DFT results

CoGa<sub>2</sub> (No. 123), biaxially strained by +1% in the (110) plane by DFT-r2SCAN => strain component in the direction normal to (110) -0.967 %
Cu<sub>2</sub>SiO<sub>3</sub> (No. 36), +1.6% equibiaxial strain in (100), other strain components zero by PET-MAD-S 1.6+D3(BJ) (machine-learned potential) (remark: without LO-TO splitting) => highest optical phonon frequency at Γ 1122 cm-1
AgAl<sub>7</sub> (No. 123) by DFT-HSE06 => theoretical electronic band gap 0.00 eV
CsNaZnS<sub>2</sub> (No. 119) by DFT-PBEsol => atomic volume 24.8 Å³ per atom
Nb<sub>4</sub>Rh (No. 166) by DFT-r2SCAN => phonon contribution to the basal-plane electrical resistivity at room temperature 23.98 μΩ-cm, e-ph resistivity at room temperature (I ∥ c) 23.18 μΩ-cm, dimensionless electron–phonon coupling λ<sub>el</sub>-ph 0.532, electron mean free path at room temperature 4.634 nm
D019 YMg3 (P63/mmc) by DFT-r2SCAN => C<sub>33</sub> 90.98 GPa, C<sub>44</sub> 22.38 GPa, Poisson's ratio (Voigt–Reuss–Hill average) 0.288, polycrystalline P-wave velocity 5.154 km s⁻¹, isotropic aggregate V<sub>S</sub> 2.810 km s⁻¹, θ<sub>D</sub>^el 319.3 K
Sn<sub>5</sub>SSe<sub>3</sub>Te (No. 160), uniaxial strain ε = -1.5% along [0001] by DFT-PBEsol => theoretical electronic band gap 0.00 eV
HfMoGaC (No. 164) by PET-OMAD-S (machine-learned potential) => atomic volume 14.4 Å³ per atom
Au3AsS4 (Pmn21) by DFT-r2SCAN => mass per unit volume 6.444 g/cc, average nearest-neighbor distance ⟨d<sub>NN</sub>⟩ 2.316 angstrom, lattice parameter along the a axis 7.554 angstrom, unit-cell parameter b 8.848 angstrom, c lattice constant 6.124 angstrom, Au-site bond length averaged over the 4 nearest neighbours 2.512 angstrom
K<sub>2</sub>PtSe<sub>2</sub> (No. 36) by SevenNet-0 (machine-learned potential) => atomic volume 28.7 Å³ per atom
Al<sub>5</sub>Sn (No. 65) by DFT-HSE06 => ΔE<sub>f</sub> 0.13 eV/atom
Y2TiIn2 (Immm) by DFT-PBEsol (remark: doubtful: two programs disagree under PBEsol) => density of states within about 0.2 eV of the Fermi energy 0.933 states/eV per atom, maximum local spin moment 0.944 μ_B
ordered Mn<sub>2</sub>Ga<sub>0.5</sub>Al<sub>0.5</sub> (No. 65) by PBEsol+DMFT => theoretical electronic band gap 0.00 eV
In<sub>2</sub>ZrF<sub>6</sub> (No. 164), biaxially strained by -2.4% in the (0001) plane by DFT (LDA) => strain energy per atom 3.483 meV/atom, ⟨σ<sub>∥</sub>⟩ (tension positive) -1.161 GPa
HfSn2PtS8 (C2/m), -3% biaxial strain in the (100) plane by DFT-r2SCAN => atomic volume 21.9 Å³ per atom
NbRh2Zn (P4/mmm) by DFT-PBEsol => atomic volume 14.3 Å³ per atom
Hf4ZrTiN4 (P2/m) by DFT-PBEsol => atomic volume 13.3 Å³ per atom
omega-Nb (P6/mmm), +3% uniaxial strain along [1-100], other dimensions held by DFT-PBEsol => lowest zone-center optical phonon frequency (negative if imaginary) -164.9 cm-1
SrPbSb<sub>2</sub>O<sub>4</sub>Cl<sub>2</sub> (No. 38) by optB86b-vdW => conduction-band effective mass 0.60 m_0
OsFeP<sub>4</sub> (No. 10) by PBEsol+U => atomic volume 13.5 Å³ per atom
PdF4 (Fdd2) by r2SCAN+SOC => atomic volume 12.5 Å³ per atom; vs expt.: volume 12.57 Å³/atom (diffraction)
AgAuS (No. 11), biaxially strained by -1% in the (100) plane by r2SCAN+rVV10 => atomic volume 21.9 Å³ per atom
rhombohedral Ca3SiO5 (R3m), -2.4% biaxial strain in the (10-10) plane by DFT-r2SCAN => strain energy per atom 9.982 meV/atom, ⟨σ<sub>∥</sub>⟩ (tension positive) -5.064 GPa
CsLi<sub>2</sub>BiBr<sub>6</sub> (No. 148), biaxially strained by +1% in the (10-10) plane by HSE03 => theoretical smallest valence-to-conduction band gap at the same k-point 4.099 eV